We ran r2SCAN on Mo3Sb [#223] (+1% (001) biaxial strain) and found that its volume is 16.7 Å³/atom. When Sc2ZrIn [#123] is calculated with PBEsol, the volume is 22.3 Å³/atom. We ran rVV10 on Sn3F8 (tritin octafluoride) [#14] and found that its volume is 15.7 Å³/atom. When C3I3N3 [#167] (under 4.5 GPa) is calculated with PET-OMat-S+D3(BJ) (machine-learned potential), the volume is 17.5 Å³/atom. We ran MACE-MPA-0 (machine-learned potential) on Nb2V2Si3 [#12] and found that its volume is 14.4 Å³/atom. We ran MACE-MPA-0 (machine-learned potential) on Zn4InAlO7 [#194] (-2.4% uniaxial strain parallel to [1-100]) and found that its volume is 11.9 Å³/atom. When Sn5Si10C [#156] is calculated with GFN1-xTB (tight binding), the volume is 23.1 Å³/atom. When Li2AgF3 [#164] (under 4.5 GPa) is calculated with PBEsol, the volume is 9.4 Å³/atom. When Ge2Si11C [#44] (+2.4% (100) biaxial strain) is calculated with MACE-MPA-0 (machine-learned potential), the volume is 19.8 Å³/atom. We ran r2SCAN on Sc3Ag3MnSe8 [#166] and found that its volume is 22.9 Å³/atom. When Y6As5S [#12] (+2% (001) biaxial strain) is calculated with SevenNet-0 (machine-learned potential), the volume is 24.8 Å³/atom. We ran MACE-MPA-0+D3(BJ) (machine-learned potential) on rock-salt yttrium nitride (-0.8% (110) biaxial strain) and found that its volume is 14.3 Å³/atom. Experiment gives unstrained YN (Fm-3m) a volume of 14.65 Å³/atom (diffraction). When MgLa2SiS6 [#148] is calculated with HSE06, the volume is 20.6 Å³/atom. When C2H2N2O [#62] (under 3 GPa) is calculated with rVV10, the volume is 9.4 Å³/atom. When Ti5Pb3 [#193] (+2.4% uniaxial strain parallel to [0001]) is calculated with r2SCAN, the volume is 20.3 Å³/atom. When Mg3VNi4 [#166] is calculated with r2SCAN, the volume is 13.1 Å³/atom.